Computed values

## Gd1 Tl1 [P4/mmm, tetragonal], (110) slab
r2SCAN results
remark: on (110), with the saddle 0.17 eV below the gas
r2SCAN H₂O(g) dissociative chemisorption barrier: 0.00 eV

## Ag1 Cu4 Sc5 [P4/mmm, tetragonal]
r²SCAN+rVV10 results
shear modulus G: 43 GPa
elastic modulus: 113 GPa

## Bi1 Mg3 Sb1 [P3m1, trigonal]
r2SCAN results
D_calc: 4.96 g/cm³
formation energy ΔE_cp relative to the most competing phases: 16 meV atom⁻¹
atomization energy per atom: 2.40 eV per atom

## Bi11 F36 Pb1 [C2, monoclinic]
r²SCAN0 results
calculated bandgap energy: 2.42 eV

## CaPt7(SO4)8 [P-1]
HSE06 results
net spin moment: 0.00 μB per atom

## Fe1 Mn3 Si4 [R3, rhombohedral], isolated Nb solute atom
r2SCAN results
enthalpy of solution of Nb: 0.31 eV
dissolution energy of niobium at saturation: 1.71 eV
relaxation volume of the Nb solute: 12.8 Å3

## Tb3Si2S8I [C2/c]
r²SCAN+rVV10 results
mean atomic volume: 22.3 Å3/atom
measured: volume 22.37 Å³/atom (diffraction)

## As1 Ca2 I1 [R3̄m, rhombohedral]
r2SCAN results
heat of formation: -1.65 eV per atom

## Ba1 O11 V6 [Cmcm, orthorhombic]
r²SCAN+U results
shear modulus G: 82 GPa
elastic modulus: 215 GPa

## Pb5Te4Se [I4/mmm]
r²SCAN+rVV10 results
mean atomic volume: 33.2 Å3/atom

## Co7 Ga3 [C2/m, monoclinic]
r2SCAN results
mean atomic volume: 11.6 Å3/atom

## Ac1 Al12 [I4/mmm, tetragonal], (310) slab
r2SCAN results
workfunction: 4.01 eV

## rubidium aluminate (RbAlO₂) [I4̄2d, tetragonal]
r2SCAN results
high-frequency dielectric constant ε_∞ (r2SCAN): 2.71

## K1 La1 O2 [R3̄m, rhombohedral]
r2SCAN results
D_calc: 4.69 g/cm³
formation energy ΔE_cp relative to the most competing phases: -112 meV atom⁻¹
atomization energy per atom: 5.48 eV per atom
measured: density 4.72 g/cm³ (α-NaFeO2 type, X-ray density)

## Mn3FeGe2 [Ibam]
r2SCAN results
calculated bandgap energy: 0.00 eV

## Cd2 O6 Sb1 Sc1 [P2₁/c, monoclinic], v_O (q = 0)
r2SCAN results
change in total supercell magnetisation on introducing a vacancy: 0.00 μB

## Ac2 I2 Sn1 [R3̄m, rhombohedral]
the study of doping limits (r²SCAN+rVV10, against HSE06's band edges) results
depth of the n-type pinning level below the bottom of the conduction band: -1.46 eV
p-type doping limit above the VBM: 0.17 eV
larger of the n-type and p-type doping limits: 0.17 eV

## δ′-SrSiO3 [P21/c]
r2SCAN results
high-frequency dielectric constant ε_∞ (r2SCAN): 2.83

## Bi1 S4 Sc6 [Cmcm, orthorhombic], (130) slab
r2SCAN results
remark: on (130), next to Sc
H₂ dissociated-state energy with the fragments next to each other (r2SCAN meta-GGA): -1.08 eV

## stannite-type CZGS
r2SCAN results
high-frequency dielectric constant ε_∞ (r2SCAN): 8.10
measured: Cu2ZnGeS4 (phase not stated): electronic permittivity 6.3 (Sellmeier extrapolation to infinite wavelength, spectroscopic ellipsometry)

## O5 Ti2 V1 [C2/c, monoclinic], (112̄) slab
r2SCAN results
surface energy: 1.38 J/m²

## Sb1 Sc5 Te4 [I4/m, tetragonal], (001) slab
r2SCAN results
remark: on (001), next to Sc
NH₃ dissociated-state energy with the fragments next to each other (r2SCAN meta-GGA): -0.64 eV

## Ag7 O48 V18 [P1, triclinic]
r²SCAN+U results
D_calc: 4.42 g/cm³
formation energy ΔE_cp relative to the most competing phases: 1 meV atom⁻¹

## Hg1 N1 Sc3 [Pm3̄m, cubic], (100) slab
r²SCAN+rVV10 results
surface energy: 1.78 J/m²